DFT results

Compound; Space group; Case; Method; Remark; Result; experiment
orthorhombic InS(0 0 1) surface; -; 5.9 Å film; PBE+D4; -; ionization potential 5.4 eV; -
delta-GaSe; -; atomically thin sheet, 2 layers; GLLB-SC; -; theoretical smallest direct gap 2.630 eV; GaSe (P63mc): band gap 2.3 eV (film, 3 layers, 77 K, scanning tunnelling spectroscopy)
Br3I3Na2Re; -; atomically thin sheet; DFT-PBE; -; net moment 0.3 μB per atom; -
ordered PbSe0.5Te0.5(11-20) surface; R-3m, no. 166; 8.9 Å film; HSE06@PBE; -; electron affinity 3.6 eV; -
V(3 1 1) surface; Im-3m, no. 229; 5.0 Å film; MEAM (force field); -; surface energy 2.6 J/m²; V (bcc, Im-3m): mean surface energy 2.5 J/m²
bcc Nb; -; W_Nb, 1 in 32; rev-vdW-DF2; -; density of states within about 0.4 eV of the Fermi level 1.377 states/eV per atom; -
CoScSi; Pnma, no. 62; -; DFT-PBE; -; theoretical band gap 0.0 eV; -
Bi-I(10-11) surface; -; 18.9 Å film; BLYP; doubtful: it includes the strain energy of another functional's geometry; surface energy 0.1 J/m²; Bi (phase not stated): mean surface energy 0.55 J/m² (523 K, approximate value)
L11 CuNi; -; -; DFT-PBEsol; -; mean Fermi velocity 3.627 10⁵ m/s; -
rock salt InSe; -; -; DFT-PBE; -; density of states within about 0.4 eV of the Fermi level 0.451 states/eV per atom; -
MoTaW; -; (100) thin film, about 8 Å thick (on the ordered crystal's own axes), with Re for the outermost Mo; DFT (LDA); -; theoretical band gap 0.0 eV; -
Zr2N; P42/mnm; (001) surface, 4.9 Å film; vdW-DF-cx; -; density of states within about 0.2 eV of the Fermi level 0.971 states/eV per atom; -